First-principles data

SSe₃Sn₃ (P2₁/m, No. 11) / HSE06 / calculated least direct gap: 0.35 eV / calculated band gap with spin-orbit coupling: 0.15 eV
S₃Sc₄Si (I4/mmm, No. 139) / r2SCAN / density: 3.42 g/cm³ / energy above competing phases: -5 meV/atom / states at Fermi level: 0.37 per eV per atom
InLa₂N (Cmcm, No. 63) / r2SCAN / shear modulus: 32 GPa / Young's modulus: 83 GPa
SrInF5 (C2/c) / r2SCAN / calculated band gap: 5.44 eV
AcBPt₂ (P6₂22, No. 180) / r2SCAN / net magnetic moment: 0.00 μB/atom
Ca3NbO6 (R-3), (14-50) surface / r2SCAN / surface energy: 0.59 J/m2
Cs3Fe2F9 (P63/mmc) / r2SCAN+U / density: 4.40 g/cm³ / energy above competing phases: 0 meV/atom
Mg2SiO4 (Fd-3m) / r2SCAN / shear modulus: 129 GPa / Young's modulus: 316 GPa; vs lab value: shear modulus 119 GPa (γ, ringwoodite, spinel, single crystal, 298 K); Mg2SiO4 (Pnma): Young's modulus 198 GPa (296 K, from the bulk modulus and Poisson's ratio measured by Chung)
Cr₂Ge₅Ti₄ (Ibam, No. 72), (110) surface plane / r2SCAN / surface energy: 1.33 J/m2
Ba₃P₂S₈ (P-3m1, No. 164) / HSE06 / calculated band gap: 3.06 eV
F₂Mn (Pbcn, No. 60), (111) surface plane / r2SCAN+U / ionization energy: 6.31 eV
C₃Ga₂Ta₅ (R-3m, No. 166) / r2SCAN / formation energy: -0.61 eV/atom